Task: estimate the r2SCAN+rVV10 result for the barium bismuth iodide Ba2BiI in R-3m.
Answer: V/N 46.1 Å^3/atom

Task: estimate the r2SCAN+rVV10 result for the yttrium indium selenide YInSe2 in R-3m.
Answer: V/N 28.0 Å^3/atom

Task: estimate the r2SCAN meta-GGA result for MgIn2S4 in I-42m.
Answer: V/N 25.4 Å^3/atom
As measured, MgIn2S4 (Fd-3m) has a volume of 21.80 Å³/atom (diffraction).

Task: estimate the r2SCAN+rVV10 result for AgIn2Se3I in Cm.
Answer: V/N 30.4 Å^3/atom

Task: estimate the r2SCAN+rVV10 result for Sr2SbI in R-3m.
Answer: V/N 39.3 Å^3/atom

Task: estimate the r2SCAN+rVV10 result for Ca2SbCl in R-3m.
Answer: V/N 29.4 Å^3/atom

Task: estimate the r2SCAN+rVV10 result for Ca2SbBr in R-3m.
Answer: V/N 31.4 Å^3/atom

Task: estimate the r2SCAN+rVV10 result for Sr2SbBr in R-3m.
Answer: V/N 36.1 Å^3/atom

Task: estimate the r2SCAN+rVV10 result for the calcium bismuth bromide Ca2BiBr in R-3m.
Answer: V/N 32.2 Å^3/atom

Q: What does r2SCAN meta-GGA give for SrCu2Sn2 intermetallic in I4/mmm?
A: The V/N is 22.5 Å^3/atom.

Task: estimate the r2SCAN+rVV10 result for vacancy-ordered double perovskite Rb2ZrCl6 in Fm-3m.
Answer: V/N 28.2 Å^3/atom
In experiments on it, the volume is 29.29 Å³/atom (diffraction).